DFT results

Formula & Space group & System & Functional & Remark & Result & lab value \\
\hline
Ti$_{3}$TaC$_{2}$N$_{2}$ (11$\bar{2}$0) surface & R$\bar{3}$m, rhombohedral & 6.1 Å thick film & r2SCAN+SOC & doubtful: it includes the strain energy of another functional's geometry & surface energy 3.31 J/m^2 & - \\
Ag$_{5}$Se & P$\bar{6}$2m, hexagonal & - & PET-OMat-S (machine-learned potential) & - & volume 18.5 Å³ per atom & - \\
Nb$_{2}$CSi (11$\bar{2}$0) surface & P6$_{3}$/mmc, hexagonal & 6.4 Å thick film & r2SCAN+D3(BJ)+SOC & - & mean density of states in a window of roughly ±0.2 eV centred on E$_{F}$ 0.473 states/eV per atom & - \\
MgSc$_{5}$Cu$_{3}$Ni$_{3}$ & Imm2, orthorhombic & - & r2SCAN+rVV10 & doubtful: it includes the strain energy of another functional's geometry & formation enthalpy -0.33 eV per atom & - \\
La$_{3}$W$_{2}$N$_{6}$ & I4/mmm, tetragonal & neutral interstitial lanthanum ($\mathrm{La_{i}}$), supercell of 33 atoms & r2SCAN+SOC & - & mean density of states in a window of roughly ±0.4 eV centred on E$_{F}$ 0.307 states/eV per atom & - \\
ordered Cs$_{0.5}$K$_{0.5}$HBr$_{2}$ & I422, tetragonal & - & WC & - & electron effective mass m* 0.34 m_e & - \\
Hf$_{2}$Nb$_{2}$CoNiGe$_{4}$ & Cm, monoclinic & - & PBEsol & - & mean density of states in a window of roughly ±0.4 eV centred on E$_{F}$ 0.559 states/eV per atom; excess enthalpy over a mechanical mixture of C2/m HfNbNiGe$_{2}$ and C2/m HfNbCoGe$_{2}$ 2.924 meV atom⁻¹ & - \\
Sr$_{2}$Sb$_{2}$Te & I4/mmm, tetragonal & - & SevenNet-0 (machine-learned potential) & - & formation enthalpy -1.04 eV per atom & - \\
BaPd$_{2}$P & I4$_{1}$/amd, tetragonal & neutral carbon interstitial defect ($\mathrm{C_{i}}$), 32-atom host supercell, chemical potentials taken from the elemental phases & PBEsol & - & E$_{form}$ 1.92 eV & - \\
FeCo$_{6}$Pd$_{2}$ & C2/m, monoclinic & - & MACE-MPA-0 (machine-learned potential) & - & formation enthalpy 0.06 eV per atom & - \\
Zr3B4 & Immm & - & r²SCAN & - & formation enthalpy -0.88 eV per atom & - \\
Y$_{2}$IrNi (010) surface & P2$_{1}$/m, monoclinic & 8.1 Å thick film & r2SCAN+rVV10 & - & mean density of states in a window of roughly ±0.2 eV centred on E$_{F}$ 0.622 states/eV per atom & - \\
ordered SrAg$_{2}$Sn$_{0.5}$Ge$_{1.5}$ & P$\bar{4}$m2, tetragonal & neutral germanium-on-silver antisite defect ($\mathrm{Ge_{Ag}}$) (site 3 of 3), 30-atom host supercell, chemical potentials taken from the elemental phases & PET-OMat-S (machine-learned potential) & - & E$_{form}$ -0.16 eV & - \\
VW$_{4}$O$_{12}$ & I4/mmm, tetragonal & neutral boron interstitial defect ($\mathrm{B_{i}}$), supercell of 34 atoms & HSE06 & - & mean density of states in a window of roughly ±0.4 eV centred on E$_{F}$ 0.173 states/eV per atom; spin polarization around the Fermi energy 1.93 %; total magnetic moment per cell 5.962 μB; max. atomic spin moment m$_{s}$ 2.441 μB & - \\
rhombohedral DyOF & - & - & r²SCAN & - & max. atomic spin moment m$_{s}$ 4.844 μB & - \\
HfMn$_{6}$Sn$_{6}$ & P6/mmm, hexagonal & - & PBEsol & - & unit-cell parameter a 5.314 Å; cell parameter along the c axis 8.817 Å; calculated density 9.397 g cm⁻³; average nearest-neighbor distance ⟨d$_{NN}$⟩ 2.699 Å; minimum interatomic distance 2.657 Å & a = 5.449, c = 8.977 Å (300 K, neutron powder diffraction) \\
HCrO$_{2}$ & Pc, monoclinic & substitutional manganese on the chromium site ($\mathrm{Mn_{Cr}}$), 1-in-12 replacement & PBEsol & - & total magnetic moment per cell 1 μB; max. atomic spin moment m$_{s}$ 3.238 μB & - \\
Mg3WO6 & P21/c & (010) surface, 10.6 Å film & HSE06 & - & surface energy 1.13 J/m^2 & - \\
Mg$_{2}$Cr$_{2}$O$_{7}$ & - & slab model of the (110) surface, approximately 15 Å thick, indexed in the unit cell of the ordered structure & PBEsol & - & unit-cell parameter a 4.917 Å; length of lattice vector b 5.331 Å; average nearest-neighbor distance ⟨d$_{NN}$⟩ 1.749 Å; thickness d from the bottommost to the topmost atom 14.16 Å & - \\
RhPd6Ni & P4/mmm & Cu substituting for Rh, 1 in 4 & PBEsol & - & substitutional energy -0.53 eV & - \\
TiNb$_{2}$As & P1, triclinic & neutral niobium-on-arsenic antisite defect ($\mathrm{Nb_{As}}$), 32-atom host supercell, chemical potentials taken from the elemental phases & HSE06 & doubtful: it includes the strain energy of another functional's geometry & E$_{form}$ 4.10 eV & - \\
ordered Cd$_{0.6}$Zn$_{0.4}$Te (010) surface & Cm, monoclinic & 4.5 Å thick film & PBEsol & - & EA 3.25 eV & - \\
Sc$_{5}$Ru$_{4}$Pt (101) surface & P4/mmm, tetragonal & 6.2 Å thick film & HSE06 & doubtful & workfunction 3.37 eV & - \\
PtAuCuIn & I$\bar{4}$m2, tetragonal & - & TASK & - & mean density of states in a window of roughly ±0.2 eV centred on E$_{F}$ 0.300 states/eV per atom; mean Fermi velocity ⟨v$_{F}$⟩ 9.844 10⁵ m/s & - \\